* RhSc₂Zn (Fm3̄m): optPBE-vdW (remark: without LO-TO splitting) ω_max(Γ) 234 cm-1
* PtZrSe3Te (P3m1), on the lattice of HfZrSe3Te: r2SCAN+rVV10 (remark: without LO-TO splitting) ω_max(Γ) 251 cm-1
* alpha-SnS (Pnma): PET-OMat-S (machine-learned potential) (remark: without LO-TO splitting) ω_max(Γ) 274 cm-1
* CoGaMn₂ (F4̄3m), ε_biax = +3.6% in the (001) plane, all other strains zero: SevenNet-l3i5 (machine-learned potential) (remark: without LO-TO splitting) ω_max(Γ) 212 cm-1
* AlCl₆Y (C2): MACE-MPA-0+D3(BJ) (machine-learned potential) (remark: without LO-TO splitting) ω_max(Γ) 350 cm-1
* CuO₆Sr₄Zn (C2/m): r²SCAN (remark: without LO-TO splitting) ω_max(Γ) 560 cm-1
* AlAu₅Li (P4/mmm): PBEsol (remark: without LO-TO splitting) ω_max(Γ) 322 cm-1
* AlBeGaSe₄ (I4̄), (001) plane strained biaxially by +1.6%: r²SCAN (remark: without LO-TO splitting) ω_max(Γ) 478 cm-1
* Sr2SnPbSi (Pm): PBEsol (remark: without LO-TO splitting) ω_max(Γ) 282 cm-1
* WC-type zirconium monotelluride: r²SCAN (remark: without LO-TO splitting) ω_max(Γ) 203 cm-1
* ordered Hg₀.₅Zn₀.₅Se₀.₅S₀.₅ (Cc), [010] axis strained uniaxially by -1.2%: r²SCAN (remark: without LO-TO splitting) ω_max(Γ) 306 cm-1
* ordered Si₀.₇₅Sn₀.₂₅ (C2/m): PET-MAD-S 1.6 (machine-learned potential) (remark: without LO-TO splitting) ω_max(Γ) 473 cm-1
* Hg₂SeTe₂Zn (Imm2), at 1.5 GPa: PET-OMat-S (machine-learned potential) (remark: without LO-TO splitting) ω_max(Γ) 177 cm-1
* B1 scandium nitride, [111] axis strained uniaxially by +1.5%: PBEsol (remark: without LO-TO splitting) ω_max(Γ) 300 cm-1; vs lab value: ScN (Fm-3m): highest zone-centre phonon 340.7 cm⁻¹ (film, spectroscopic ellipsometry)
* Cr₃Hf₂Mn (R3̄m): HSE06 (remark: without LO-TO splitting) ω_max(Γ) 352 cm-1
* MgS₆Sr₅ (C2/m): PBEsol (remark: without LO-TO splitting) ω_max(Γ) 260 cm-1